When orthorhombic Ag₂MoO₄ (space group Pnma) is calculated with hybrid DFT (HSE06), the calculated electronic band gap is 3.09 eV. Experimentally, Ag2MoO4 (Fd-3m) has an optical gap of 3.38 eV (the highest of five samples, the lowest being 3.30 eV, at an unstated temperature, by diffuse reflectance, on a powder).
We ran DFT (r2SCAN) on tetragonal S₅SrY₅Zn (space group P4/nmm) and found that its calculated electronic band gap is 0.00 eV.
When trigonal As₃B₄S₄ (space group P3̄) is calculated with G0W0 with spin-orbit coupling, the calculated electronic band gap is 2.35 eV.
We ran hybrid DFT (HSE06) on monoclinic Ga₃SnTe₄ (space group C2/m) and found that its calculated electronic band gap is 0.99 eV.
We ran hybrid DFT (HSE06) on GdIn16VAs6Se36 (space group P1) and found that its calculated electronic band gap is 1.37 eV.
When tetragonal N₁₁Si₆Y₃ (space group P4bm) is calculated with hybrid DFT (HSE06), the calculated electronic band gap is 4.34 eV.
We ran hybrid DFT (HSE06) on SrScGaGeO6 (space group P21/c) and found that its calculated electronic band gap is 5.44 eV.
When trigonal Ca₂P₂Sr (space group P3̄m1) is calculated with LAK, the calculated electronic band gap is 2.28 eV.
When chalcopyrite ZnSiP2 (space group I-42d) is calculated with DFT (r2SCAN), the calculated electronic band gap is 1.56 eV. When it is measured, the band gap is 2.17 eV (chalcopyrite).
We ran hybrid DFT (HSE06) on orthorhombic F₃HgRb (space group Pnma) and found that its calculated electronic band gap is 3.91 eV.
When CsMg2Cu3P2 (space group R-3m) is calculated with DFT (PBEsol), the calculated electronic band gap is 0.00 eV.
We ran hybrid DFT (HSE06) on TlGaTe2 (space group C2) and found that its calculated electronic band gap is 1.49 eV. In experiments on TlGaTe2 (I4/mcm), the band gap is 0.84 eV (thermal gap from electrical transport).
When Na2MgGeTe4 (space group I-42m) is calculated with r²SCAN+rVV10, the calculated electronic band gap is 0.79 eV.
We ran HSE06+D3 on tetragonal F₃Pb (space group P4₂/m) and found that its calculated electronic band gap is 3.56 eV.
When monoclinic In₁₅IrO₄₀Si₈ (space group P2) is calculated with r²SCANh, the calculated electronic band gap is 1.96 eV.
When Sc4O3N2 (space group Cmcm) is calculated with hybrid DFT (HSE06), the calculated electronic band gap is 2.13 eV.